GaAl7Zn2Pd6Sr4 in I-42m, no. 121 by HSE06 -> density of states within about 0.4 eV of the Fermi level 0.449 states/eV per atom, energy of mixing from Sr2Pd3ZnGa4 and Sr2Pd3ZnAl4 in the P-4m2 structure 5.461 meV/atom
AlY3 in Pm-3m, no. 221 by r2SCAN -> lattice constant a 4.784 Å, density 4.453 g/cm³, mean distance to the nearest neighbour 3.383 Å, shortest distance between two atoms 3.383 Å
delafossite PdCoO2 in R-3m by HSE06 -> density of states within about 0.4 eV of the Fermi level 0.088 states/eV per atom
Al3Ga3InSb7 in Imm2, no. 44, neutral gallium interstitial, 28-atom cell, chemical potentials of the pure elements by HSE06 (remark: doubtful: it includes the strain energy of another functional's geometry) -> formation energy 2.0 eV
Nb3KO8 in Cmcm, no. 63, sulfur at the oxygen position (site 4 of 5), S doping level: 6.25% by HSE06 -> theoretical widest gap near the Fermi level 2.873 eV, theoretical gap between filled and empty levels 2.873 eV [experiment: Nb3KO8 (Cmcm): optical gap = 3.7 eV (at an unstated temperature, on a powder)]
Zn2SeTe in Cm, S substituting for Te (site 2 of 3), 1 in 9 by BLYP (remark: doubtful: it includes the strain energy of another functional's geometry) -> substitution energy -0.6 eV
AuScBaS3 in P21/m, no. 11 by HISS -> theoretical band gap 1.2 eV
SnSrO3 in C2221, no. 20, nitrogen at the oxygen position (site 1 of 4), on 1 of 24 sublattice sites by r²SCAN50 (remark: doubtful) -> theoretical widest gap near the Fermi level 5.512 eV [experiment: undoped SnSrO3 (orthorhombic perovskite, Pnma): band gap = 4.27 eV (indirect)]